## WCo2Pt (I-4m2, no. 119)
PBEsol results
remark: without LO-TO splitting
maximum zone-center phonon frequency (no LO-TO splitting): 240 cm⁻¹

## In2AlN3 (I-4m2, no. 119), (100) face, 6.7 Å thick film
r2SCAN results
CBM depth below vacuum: 4.4 eV

## LaAsS (Pnma, no. 62), (010) face, 7.9 Å thick film
PBEsol results
CBM depth below vacuum: 4.2 eV

## ScCu5 (P6/mmm), Pd substituting for Cu (6-fold site), 10% Pd
HSEsol results
DOS near E_F (about ±0.4 eV): 0.384 states/eV per atom

## Ga5AlN3As3 (P31m, no. 157), (10-10) face, 5.3 Å thick film
r2SCAN results
mean NN distance: 2.026 Å
vertical distance between the film's topmost and bottommost nuclei: 4.520 Å
shortest nearest-neighbor distance: 1.863 Å

## W2S3Te (C2/m, no. 12)
LDA results
calculated E_g^dir: 1.314 eV

## PdAl2 (Fm-3m), W substituting for Pd, 1 in 16
PET-MAD-S 1.6 (machine-learned potential) results
substitutional energy: 4.0 eV

## Ba2Ca2Cd2AsPBi2 (Cm, no. 8)
HSE06 results
calculated band gap: 0.8 eV

## rhombohedral Al4C3 (R-3m, no. 166), Ir dopant on an Al site (Ir_Al) (4-fold site), 1 of 36 replaced
HSE06 results
cell parameter a: 3.322 Å
unit cell dimension c: 25.23 Å
atomic volume change ΔΩ/Ω_0: 0.595 %

## alpha-PbO2-type SnO2 (Pbcn), Na substituting for Sn, 1 in 8
HSE06 results
calculated largest E_g near the Fermi energy: 0.958 eV
total magnetization of the cell: 3 Bohr magnetons
largest atomic spin magnetic moment: 0.815 Bohr magnetons
experimental value: SnO2 (Pbcn): band gap = 3.74 eV (film, optical transmission)

## CsHgBrI2 (P21/m, no. 11)
HSE12 results
calculated band gap: 3.4 eV

## Zr5RhZn4 (P4/mmm), (110) surface, 4.7 Å film
HSE06 results
calculated band gap: 0.0 eV

## BaPtZn (P63/mmc, no. 194), neutral antisite Zn on the Pt sublattice (Zn_Pt), 36 atoms per supercell
r2SCAN+SOC results
DOS near E_F (about ±0.4 eV): 0.463 states/eV per atom

## Mo7Ag (C2/m), Li substituting for Ag, 1 in 4
PBEsol results
substitutional energy: -0.5 eV

## Mn2Fe3 (C2/m, no. 12)
LDA results
DOS near E_F (about ±0.2 eV): 1.128 states/eV per atom
spin polarisation of the electronic states near the Fermi level: 49.41 %
largest atomic spin magnetic moment: 2.267 Bohr magnetons

## Sc3Cu3SiGe2 (P31m, no. 157), Zn dopant on a Cu site (Zn_Cu), 1 of 9 replaced
HSE06 results
DOS near E_F (about ±0.4 eV): 0.172 states/eV per atom